crystal & space group & system & theory & remark & result & measured \\
\hline
Si-II & - & - & DFT-PBEsol & - & mean atomic volume 15.0 Å³/atom & Si (Fd-3m): volume 20.02 Å³/atom (300 K, diffraction) \\
Mn2SeTe & C222 & - & DFT-PBEsol & - & average electron effective mass 1.06 mₑ & - \\
Sn2Pt2S7Se & P3m1 & -2.25% biaxial strain in the (0001) plane & PBE+D3(BJ) & - & lattice parameter a 3.553 Å; c-axis length 22.06 Å; density 6.411 g/cm^3; mean nearest-neighbour (NN) spacing 2.479 Å; distance from tin to the closest atom in its first coordination shell 2.551 Å; longest Sn bond length in the first coordination shell 2.654 Å & - \\
TaSi$_{2}$C$_{3}$ & P3m1, #156 & uniaxial [0001] strain of +3% & PET-OMAD-S (machine-learned potential) & - & E$_{strain}$ 11.80 meV per atom; uniaxial stress (tension positive) 10.86 GPa & - \\
Zn$_{2}$HgSeTe$_{2}$ & I$\bar{4}$m2, #119 & - & PBEsol+D3(BJ) & - & mean atomic volume 27.0 Å³/atom & - \\
TaVSn$_{2}$S$_{6}$TeSe & P3m1, #156 & under biaxial strain of +1.6% in the (0001) plane & HSEsol & - & calculated electronic band gap 0.00 eV & - \\
MgCdF$_{4}$ & Cmmm, #65 & under biaxial strain of +3% in the (010) plane & DFT-PBEsol & doubtful & lowest q = 0 optical phonon frequency ν$_{opt}$ (minus sign if imaginary) 78.92 cm-1 & - \\
Be$_{3}$P$_{2}$ & Ia$\bar{3}$, #206 & - & DFT-r2SCAN & - & mean atomic volume 13.2 Å³/atom & - \\
TaNb3Co8 & P-4m2 & -3% biaxial strain in the (001) plane & DFT (LDA) & - & lattice parameter a 4.519 Å; c-axis length 6.796 Å; density 11.14 g/cm^3; mean nearest-neighbour (NN) spacing 2.391 Å; distance from tantalum to the closest atom in its first coordination shell 2.663 Å; longest Ta bond length in the first coordination shell 2.833 Å & - \\
InGaS$_{3}$ & I4/mcm, #140 & - & MACE-MPA-0 (machine-learned potential) & - & formation energy from the elements -0.14 eV/atom & - \\
In$_{4}$GaAl$_{2}$P$_{7}$ & R3m, #160 & at p = 1 GPa & DFT-PBEsol & - & average electron effective mass 0.13 mₑ & - \\
TiNiAl$_{2}$ & Pmc2$_{1}$, #26 & - & DFT-PBE & - & mean atomic volume 14.5 Å³/atom & - \\
Ti$_{3}$Ni$_{3}$Ga$_{2}$B & Amm2, #38 & under biaxial strain of +2% in the (001) plane & DFT-PBEsol & - & mean atomic volume 12.9 Å³/atom & - \\
TiSiO$_{4}$ & P2$_{1}$/c, #14 & - & DFT-PBEsol & - & m$_{h}$* (harmonic average over directions) 1.694 mₑ & - \\
rock-salt PbSe & Fm$\bar{3}$m, #225 & - & DFT-r2SCAN & - & m$_{h}$* (harmonic average over directions) 0.137 mₑ; T$_{m}$ 1322 K & hole mass 0.34 m_e (weighted average), melting point 1340 K (halite) \\
BaGeMoO6 & P312 & - & DFT-r2SCAN & - & m$_{h}$* (harmonic average over directions) 2.721 mₑ & - \\
ScIn$_{3}$N$_{4}$ & Cm, #8 & under biaxial strain of +1.6% in the (001) plane & PET-OMat-S+D3(BJ) (machine-learned potential) & - & mean atomic volume 15.6 Å³/atom & - \\
Al$_{5}$Ga$_{3}$Te$_{4}$Se$_{4}$ & - & nanosheet, biaxial in-plane strain ε = +1.6% & DFT-PBE & doubtful & ionization energy 5.24 eV & - \\
cubic perovskite PbSnO3 & Pm-3m & - & DFT-PBEsol & without LO-TO splitting & highest Γ-point phonon frequency 677 cm-1 & - \\
SnGeSb2Te5 & R3m & -3.6% biaxial strain in the (0001) plane & rev-vdW-DF2 & - & calculated electronic band gap 0.00 eV & - \\
PbFe$_{2}$SnO$_{6}$ & P4/mmm, #123 & - & DFT (LDA) & - & formation energy from the elements -1.45 eV/atom & - \\
CaB6 & Pm-3m & - & DFT-PBEsol & - & longitudinal wave velocity of the polycrystalline aggregate 10.36 km s⁻¹; transverse wave speed c$_{T}$ in a polycrystalline solid 5.834 km s⁻¹; elastic Debye temperature θ$_{D}$ 895.2 K & Debye temperature 700 K (diffraction, x-ray) \\
MgZn & P$\bar{6}$m2, #187 & under biaxial strain of +1.5% in the (0001) plane & DFT-r2SCAN & - & mean atomic volume 18.4 Å³/atom & - \\
Zr$_{3}$TiO$_{8}$ & I$\bar{4}$2m, #121 & under biaxial strain of +1.5% in the (001) plane & rigid-ion Morse (force field) & - & E$_{strain}$ 9.435 meV per atom; direction-averaged in-plane stress σ$_{ip}$ (positive for tension) 8.749 GPa & - \\